| Formula | Space group | Case | Theory | Remark | Result | experiment |
|---|---|---|---|---|---|---|
| Ir₂YB₂ | #70 | (010) slab, 4.6 Å thick layer | DFT (PBEsol) | - | N(E) within ~0.2 eV of EF 0.681 states/eV per atom | - |
| SnHf₂S₃Se₃ | #156 | Al substituting for Sn (Al_{Sn}), 1 out of 4 | rMS-RPBEl | doubtful: the moment doesn't fit the electron count, so bands are partly filled on this k-mesh | computed width of the largest electronic gap close to EF 0.386 eV; computed highest occupied to lowest unoccupied eigenvalue gap 0.000 eV | - |
| GdB2 | P6/mmm | (11-20) surface, 6.5 Å film | PET-OMat-S (machine-learned potential) | - | specific surface energy 1.38 J m-2 | - |
| SnSr₂O₄ | #138 | Cd substituting for Sr (Cd_{Sr}), 1 out of 8 | WC | - | computed width of the largest electronic gap close to EF 2.112 eV; computed highest occupied to lowest unoccupied eigenvalue gap 2.112 eV | undoped SnSr2O4 (Cmce): optical gap 4.6 eV (roughly, at an unstated temperature, by optical absorption) |
| BaSi₂ | #191 | neutral Ba self-interstitial (Baᵢ), 36-site supercell | r²SCAN+SOC | - | N(E) within ~0.4 eV of EF 0.457 states/eV per atom | - |
| LaAs2 | P21/c | (001) surface, 15.2 Å film | HISS+SOC | - | EA 3.18 eV | - |
| ordered GaP₀.₅As₀.₅ | - | (110) thin film, thickness of about 10 Å, with substitution of the outermost As by N | DFT (PBEsol) | doubtful: the cells may differ in a second way, such as a distortion that only some of them made, so their differences needn't come from the stated change | ionization energy 4.67 eV | - |
| GaNi₂Pt | #119 | neutral Ga-on-Pt antisite (Ga_{Pt}), 32-site supercell | hybrid DFT (HSE06) | - | N(E) within ~0.4 eV of EF 0.559 states/eV per atom | - |
| Sn₂Rh | #140 | Ga substituting for Sn (Ga_{Sn}), 1 out of 16 | SevenNet-0 (machine-learned potential) | - | energy of substitution -0.10 eV | - |
| CuRh₈ | #139 | (110) slab, 16.9 Å thick layer | DFT (r2SCAN) | - | ⟨dNN⟩ 2.631 Å; slab thickness d between the centres of the outermost atoms 14.98 Å; shortest nearest-neighbor distance 2.583 Å | - |
| PtPd₅Fe₂ | #139 | - | DFT (PBEsol) | - | volumetric mass density 12.40 g/cm³; ⟨dNN⟩ 2.703 Å; unit cell dimension a 5.405 Å; lattice constant c 7.687 Å; average distance from Pd to its 12 nearest neighbors 2.708 Å; average distance from Pt to its 12 nearest neighbors 2.708 Å | - |
| SnTeS₄ | #12 | 2D slab, 1 layer thick | r²SCAN+D3(BJ) | - | EA 5.09 eV | - |
| MnCaSb₂ | #129 | - | PBEsol+SOC | not the ground state | N(E) within ~0.2 eV of EF 0.648 states/eV per atom; maximum spin magnetic moment on a single atom 3.070 Bohr magnetons; maximum absolute site-resolved orbital moment m_orb 0.034 Bohr magnetons | - |
| Au₅Sc | #189 | (10-10) slab, 4.3 Å thick layer | hybrid DFT (HSE06) | doubtful: it includes the strain energy of another functional's geometry | specific surface energy 1.09 J m-2 | - |
| Mo₄W₃Ta₄ | #12 | (110) slab, 8.9 Å thick layer | SG4 | doubtful: it includes the strain energy of another functional's geometry | specific surface energy 3.39 J m-2 | - |
| AlNiTh | #189 | (10-10) slab, 18.0 Å thick layer | DFT (PBEsol) | - | computed bandgap 0.00 eV | - |
| Mo₂TaCN₂ | #187 | neutral Mo vacancy (V_{Mo}), 24-site supercell | r²SCAN+SOC | - | N(E) within ~0.4 eV of EF 0.275 states/eV per atom | - |
| Ag₃As₂O₈ | #2 | neutral Ag vacancy (V_{Ag}) (5-fold site), 26-site supercell, all Δμ = 0 relative to the elemental phases | hybrid DFT (HSE06) | doubtful: it includes the strain energy of another functional's geometry | formation energy E_f 1.71 eV | - |
| spinel Ni₂GeO₄ | - | Cl substituting for O (Cl_{O}), 1 out of 32 | r²SCAN+rVV10 | - | energy of substitution 3.87 eV | - |
| A15 AuV₃ | - | Pd substituting for Au (Pd_{Au}), 1 out of 8 | SevenNet-l3i5 (machine-learned potential) | - | energy of substitution -0.47 eV | - |
| BaHOBr | #62 | Cl substituting for Br (Cl_{Br}), 1 out of 8 | r²SCAN0 | - | computed width of the largest electronic gap close to EF 6.834 eV; computed highest occupied to lowest unoccupied eigenvalue gap 6.834 eV | - |
| Al₆FeSi₂ | #189 | - | DFT (r2SCAN) | - | V/N 15.1 Å3/atom | - |
| IrTi₃O | #140 | In substituting for Ir (In_{Ir}), 1 out of 8 | r²SCAN+rVV10 | - | energy of substitution 1.87 eV | - |
| MnAg₃P₂O₈ | #2 | neutral O vacancy (V_{O}) (site 4 of 4), 42-site supercell, all Δμ = 0 relative to the elemental phases | DFT (PBEsol) | - | formation energy E_f 3.51 eV | - |